First-principles data

crystal  space group  experiment  method  average volume per atom [Å³ per atom]
Y2GeO5  P21/c, #14  Y2GeO5 (C2/c): volume = 14.09 Å³/atom (300 K, diffraction)  r2SCAN meta-GGA  13.4
double perovskite LiLa2TaO6  -  -  r2SCAN meta-GGA  12.9
pyrite FeS2  Pa-3, #205  volume = 13.24 Å³/atom (diffraction)  r2SCAN meta-GGA  13.1
Cu2SiTe2Se  Cmc21, #36  -  r2SCAN meta-GGA  24.1
Ba3SrTa2O9  P-3m1, #164  Ba3SrTa2O9 (P63/mmc): volume = 16.34 Å³/atom (diffraction)  r2SCAN meta-GGA  15.5
Rb2LiAsO4  Cmc21, #36  volume = 16.88 Å³/atom (diffraction)  r2SCAN meta-GGA  16.7
BaPtV2O8  C2/m, #12  -  r2SCAN meta-GGA  15.2
LaCoRuO6  P312, #149  -  r2SCAN+U  12.5